First-principles data

r²SCAN run on SrCo₂Ge₂ (I4/mmm) finished: largest atomic moment = 1.33 μB, magnetisation = 0.00 T, size of the spin polarisation at Fermi level = 0.0 %, lead of parallel spins over the best other order = -31 meV per magnetic atom
GGA-PBE run on MnFe₂IrSi₂ (P-3m1) finished: largest atomic moment = 2.84 μB, magnetisation = 0.00 T, size of the spin polarisation at Fermi level = 0.0 %, lead of parallel spins over the best other order = -10 meV per magnetic atom
r²SCAN run on B2 ScMg (Pm-3m) (remark: the magnetic order is undecided) finished: largest atomic moment = 0.19 μB, magnetisation = 0.00 T, size of the spin polarisation at Fermi level = 0.0 %, lead of parallel spins over the best other order = -1 meV per magnetic atom
r²SCAN+U run on LiNiF6 (R-3) finished: largest atomic moment = 0.14 μB, magnetisation = 0.14 T, size of the spin polarisation at Fermi level = 100 %, lead of parallel spins over the best other order = 113 meV per magnetic atom
r²SCAN run on CaNbO₃ (Pnma) (remark: the magnetic order is undecided) finished: largest atomic moment = 0.13 μB, magnetisation = 0.00 T, size of the spin polarisation at Fermi level = 0.0 %, lead of parallel spins over the best other order = -2 meV per magnetic atom
r²SCAN run on OsReO₆ (Fm-3m) finished: largest atomic moment = 0.34 μB, magnetisation = 0.00 T, size of the spin polarisation at Fermi level = 0.0 %, lead of parallel spins over the best other order = -22 meV per magnetic atom
r²SCAN run on CaMoO3 (Imma) finished: largest atomic moment = 0.86 μB, magnetisation = 0.00 T, size of the spin polarisation at Fermi level = 0.0 %, lead of parallel spins over the best other order = -101 meV per magnetic atom
r²SCAN run on Li₃MnOF₃ (P4/nmm) finished: largest atomic moment = 4.05 μB, magnetisation = 0.00 T, lead of parallel spins over the best other order = -119 meV per magnetic atom
r²SCAN run on VCrSi₄ (Cmmm) (remark: the magnetic order is undecided) finished: largest atomic moment = 0.41 μB, magnetisation = 0.09 T, size of the spin polarisation at Fermi level = 8 %, lead of parallel spins over the best other order = 1 meV per magnetic atom
r²SCAN+U+rVV10 run on Cs₂MnBr₆ (Fm-3m) finished: largest atomic moment = 3.57 μB, magnetisation = 0.00 T, lead of parallel spins over the best other order = -5 meV per magnetic atom
r²SCAN run on V5Al (P-3m1) finished: largest atomic moment = 1.52 μB, magnetisation = 0.00 T, size of the spin polarisation at Fermi level = 0.0 %
r²SCAN run on YPd2Be3 (P6/mmm) finished: largest atomic moment = 0.07 μB, magnetisation = 0.05 T, size of the spin polarisation at Fermi level = 15 %
r²SCAN run on C15 ZrV2 (Fd-3m) (remark: the magnetic order is undecided) finished: largest atomic moment = 1.18 μB, magnetisation = 0.00 T, size of the spin polarisation at Fermi level = 0.0 %, lead of parallel spins over the best other order = -35 meV per magnetic atom
r²SCAN run on Co2GaAl (Fm-3m) finished: largest atomic moment = 0.69 μB, magnetisation = 0.00 T, size of the spin polarisation at Fermi level = 0.0 %, lead of parallel spins over the best other order = -33 meV per magnetic atom
r²SCAN+U run on FeSbF₆ (R-3) finished: largest atomic moment = 4.08 μB, magnetisation = 0.00 T, lead of parallel spins over the best other order = -15 meV per magnetic atom
r²SCAN run on Pa₃Ru₆Ga₅ (Immm) (remark: the magnetic order is undecided) finished: largest atomic moment = 0.53 μB, magnetisation = 0.03 T, size of the spin polarisation at Fermi level = 17 %, lead of parallel spins over the best other order = 0.8 meV per magnetic atom
r²SCAN run on Lu3Mg2Ge3 (P63/mcm) finished: largest atomic moment = 0.07 μB, magnetisation = 0.06 T, size of the spin polarisation at Fermi level = 6 %
r²SCAN+U run on Li₂AgUO₄ (I4/mmm) finished: largest atomic moment = 0.83 μB, magnetisation = 0.00 T, lead of parallel spins over the best other order = -2.4 meV per magnetic atom
r²SCAN run on CsPd₃PbTe₂ (R-3m) (remark: the magnetic order is undecided) finished: largest atomic moment = 0.20 μB, magnetisation = 0.04 T, size of the spin polarisation at Fermi level = 4 %, lead of parallel spins over the best other order = 1 meV per magnetic atom
r²SCAN+rVV10 run on LiCrSnSe4 (P2/m) finished: largest atomic moment = 2.91 μB, magnetisation = 0.00 T, lead of parallel spins over the best other order = -22 meV per magnetic atom
r²SCAN run on CaY5As4 (P-3m1) finished: largest atomic moment = 0.09 μB, magnetisation = 0.00 T, size of the spin polarisation at Fermi level = 0.0 %
GGA-PBE run on MgCu2-type ZrFe₂ finished: largest atomic moment = 1.89 μB, magnetisation = 0.82 T, size of the spin polarisation at Fermi level = 10 %, lead of parallel spins over the best other order = 75 meV per magnetic atom; vs expt.: ordered moment 2.11 μB (for Fe, leaving out a diffuse negative magnetisation, at 4.2 K, by polarised neutron diffraction, on a single crystal), saturation moment per atom 1.04 μB (cubic Laves, polycrystal, 4.2 K, saturation magnetization)
r²SCAN run on Li3SrCo2P3 (P4mm) (remark: the magnetic order is undecided) finished: largest atomic moment = 0.68 μB, magnetisation = 0.11 T, size of the spin polarisation at Fermi level = 15 %, lead of parallel spins over the best other order = 1 meV per magnetic atom
r²SCAN run on LaCoSi (P4/nmm) (remark: the magnetic order is undecided) finished: largest atomic moment = 0.83 μB, magnetisation = 0.00 T, size of the spin polarisation at Fermi level = 0.0 %, lead of parallel spins over the best other order = -4 meV per magnetic atom
r²SCAN run on PaPt₄Ge₁₂ (Im-3) finished: largest atomic moment = 0.72 μB, magnetisation = 0.00 T, size of the spin polarisation at Fermi level = 0.0 %, lead of parallel spins over the best other order = -8 meV per magnetic atom
r²SCAN+rVV10 run on half-Heusler MnCoSb finished: largest atomic moment = 3.64 μB, magnetisation = 0.74 T, size of the spin polarisation at Fermi level = 67 %, lead of parallel spins over the best other order = 67 meV per magnetic atom; vs expt.: saturation moment per atom 1.4 μB (C1b)
GGA-PBEsol run on UFe₂SiC (Cmcm) finished: largest atomic moment = 0.66 μB, magnetisation = 0.14 T, size of the spin polarisation at Fermi level = 23 %, lead of parallel spins over the best other order = 7 meV per magnetic atom
r²SCAN run on MgPtRh₂O₆ (Cmmm) finished: largest atomic moment = 0.36 μB, magnetisation = 0.17 T, size of the spin polarisation at Fermi level = 82 %, lead of parallel spins over the best other order = 22.7 meV per magnetic atom
r²SCAN run on Sc2Zr5Cd9 (P4/mmm) finished: largest atomic moment = 0.29 μB, magnetisation = 0.04 T, size of the spin polarisation at Fermi level = 21 %, lead of parallel spins over the best other order = 7 meV per magnetic atom
r²SCAN+rVV10 run on V₂OBr₄ (C2/m) finished: largest atomic moment = 1.39 μB, magnetisation = 0.00 T, lead of parallel spins over the best other order = -3 meV per magnetic atom
r²SCAN run on TiNb₂ (Fmmm) finished: largest atomic moment = 0.54 μB, magnetisation = 0.00 T, size of the spin polarisation at Fermi level = 0.0 %, lead of parallel spins over the best other order = -6.9 meV per magnetic atom
r²SCAN run on Sc₂NH (P3m1) finished: largest atomic moment = 0.13 μB, magnetisation = 0.16 T, size of the spin polarisation at Fermi level = 12 %, lead of parallel spins over the best other order = 108.3 meV per magnetic atom